Computed values

With DFT-PBEsol, we obtain for β-CuCl (remark: doubtful) an elastic constant C11 of 72.62 GPa, an elastic constant C12 of 53.15 GPa, an elastic constant C13 of 53.07 GPa, an elastic constant C33 of 93.91 GPa, a Poisson's ratio (Hill average) of 0.415 and a longitudinal speed of sound in a polycrystal of 4.152 km/s. Experiment gives CuCl (zincblende, F-43m) a Poisson's ratio of 0.396 (Hill average from single-crystal stiffnesses, ultrasonic pulse) and a longitudinal speed of sound of 3.512 km/s (Hill average from single-crystal stiffnesses, ultrasonic pulse). Calculations on RuNiGe4 (R-3m) (+1% biaxial strain in the (11-20) plane) with SevenNet-0 (machine-learned potential) yield a volume of 16.7 Å³/atom. Calculations on AlGaNSb (Pmm2) with DFT-PBE (remark: without LO-TO splitting) yield a top optical phonon of 693 cm-1. Calculations on Cd<sub>7</sub>S<sub>5</sub>Se<sub>2</sub> (I-4m2) with PET-OMAD-S (machine-learned potential) yield an energy of formation of -0.61 eV/atom. With SevenNet-l3i5+D3(BJ) (machine-learned potential), we obtain for SnY<sub>2</sub>SrO<sub>6</sub> (R32) a lowest optical phonon at the zone centre (negative if imaginary) of -183.7 cm⁻¹. With DFT-PBEsol, we obtain for NbCo2Pt (P4/mmm) (+2% uniaxial strain along [110]) a mean transverse strain of -0.564 %. With MACE-MPA-0 (machine-learned potential), we obtain for NbTaVC<sub>3</sub> (P3m1) (remark: without LO-TO splitting) a top optical phonon of 638 cm-1. With DFT-PBE, we obtain for ordered Sn<sub>0.25</sub>Si<sub>0.25</sub>Ge<sub>0.5</sub> (R3m) an energy of formation of 0.10 eV/atom. Calculations on VTi<sub>3</sub>B<sub>4</sub> (Pm) with LAK (remark: doubtful: it includes the strain energy of another functional's geometry) yield an energy of formation of -0.86 eV/atom. Calculations on AlAsO<sub>4</sub> (P3<sub>1</sub>21) (ε<sub>biax</sub> = +1% in the (0001) plane) with HSE03 yield a calculated band gap of 5.40 eV. Calculations on fcc Ti with PET-OMAD-S (machine-learned potential) yield an energy relative to the bcc structure of -49.16 meV/atom. Calculations on HgCl (Pm-3m) with PET-OMat-S (machine-learned potential) (remark: doubtful: it includes the strain energy of another functional's geometry) yield an energy relative to the I4/mmm structure of 456.7 meV/atom. Calculations on AlHfCSi (R3m) with PET-OMat-S (machine-learned potential) yield a shear modulus (Hill average) of 49.45 GPa, a Young's modulus (Hill average) of 132.9 GPa, an elastic constant C11 of 256.8 GPa, an elastic constant C12 of 82.80 GPa, an elastic constant C13 of 85.88 GPa and an elastic constant C33 of 257.5 GPa. With DFT-PBE, we obtain for a 2D form of FeMnP<sub>2</sub>S<sub>6</sub> a net moment of 0.50 μB/atom. Calculations on Ti<sub>4</sub>GeC<sub>3</sub> (P-43m) with PET-MAD-S 1.6 (machine-learned potential) yield a shear modulus (Hill average) of 20.03 GPa, a Young's modulus (Hill average) of 57.26 GPa, an elastic constant C11 of 178.2 GPa, an elastic constant C12 of 113.1 GPa, an elastic constant C44 of 14.32 GPa and a Poisson's ratio (Hill average) of 0.429. Calculations on Nb<sub>2</sub>RuN<sub>3</sub> (P-3m1) with DFT-PBE yield an energy of formation of -0.45 eV/atom. Calculations on ordered HfS<sub>0.5</sub>Se<sub>1.5</sub> (P3m1) (+2% equibiaxial strain in (0001), other strain components zero) with MACE-MPA-0+D3(BJ) (machine-learned potential) yield a lowest optical phonon at the zone centre (negative if imaginary) of 20.95 cm⁻¹. Calculations on Sn<sub>2</sub>CdTlBa<sub>4</sub> (R-3m) (using the Ba<sub>4</sub>HgCdSn<sub>2</sub> cell parameters) with DFT-PBE (remark: without LO-TO splitting) yield a top optical phonon of 90 cm-1. With DFT-r2SCAN, we obtain for NbHf<sub>3</sub>O<sub>8</sub> (P-4m2) a density of 9.654 g/cm³, a mean distance to the nearest neighbour of 2.046 Å, a lattice constant a of 3.558 Å, a lattice constant c of 10.28 Å and a mean distance from the Nb site to its 4 nearest neighbours of 2.034 Å. With PBE+D3(BJ), we obtain for SnTiS<sub>4</sub> (P3m1) (-1.5% [11-20] uniaxial strain) a calculated band gap of 0.29 eV. Calculations on Cs2PtCl3F3 (Fmm2) with DFT-r2SCAN yield a volume of 26.2 Å³/atom. Calculations on CoCrMn<sub>2</sub> (Pmm2) with WC yield a calculated band gap of 0.00 eV. With DFT (LDA), we obtain for GeBiInSe<sub>4</sub> (I-4m2) a calculated band gap of 0.00 eV. With SCAN, we obtain for CoAg (Pmm2) (on the lattice of CoCu) a density of states within about 0.2 eV of the Fermi level of 0.643 states/eV per atom, a spin polarisation near the Fermi level of -62.73 % and a largest spin moment on one atom of 1.745 μB. With DFT (LDA), we obtain for MnO (I-4m2) a largest spin moment on one atom of 3.308 μB. When MnO (Fm-3m) is measured, the ordered moment is 4.79 μB (for Mn). With Stillinger-Weber (force field), we obtain for zinc blende ZnS (+1.5% [111] uniaxial strain) a volume of 19.8 Å³/atom. Measurements on unstrained ZnS (F-43m) find a volume of 20.51 Å³/atom (diffraction). With DFT-r2SCAN, we obtain for Ag a Poisson's ratio (Hill average) of 0.368, a longitudinal speed of sound in a polycrystal of 3.749 km/s, a transverse speed of sound in a polycrystal of 1.716 km/s and an elastic Debye temperature of 222.6 K. When it is measured, the Poisson's ratio is 0.37 (fcc, 298 K), the longitudinal speed of sound is 3640 m/s, or 3.64 km/s, the transverse speed of sound is 1600 m/s and the Debye temperature is 215 K (fcc). With RPBE, we obtain for CrMoTe<sub>6</sub> (Fm-3m) a net moment of 0.26 μB/atom. With PET-OMat-S (machine-learned potential), we obtain for CoPtOSe (R3m) (ε<sub>biax</sub> = +0.8% in the (0001) plane) a volume of 15.3 Å³/atom. With DFT-PBEsol, we obtain for Al<sub>3</sub>Ni<sub>2</sub> (P-3m1) (using the Pt<sub>2</sub>Al<sub>3</sub> cell parameters) a density of states within about 0.2 eV of the Fermi level of 0.295 states/eV per atom. Calculations on Al<sub>8</sub>Mn<sub>4</sub>Lu (I4/mmm) (pressurized to 8 GPa) with MACE-MPA-0 (machine-learned potential) yield a volume of 13.9 Å³/atom. Calculations on layered perovskite Ta<sub>2</sub>SrLi<sub>2</sub>O<sub>7</sub> (I4/mmm) (using the Li<sub>2</sub>CaTa<sub>2</sub>O<sub>7</sub> cell parameters) with LAK yield a mean electron mass of 0.46 m_e.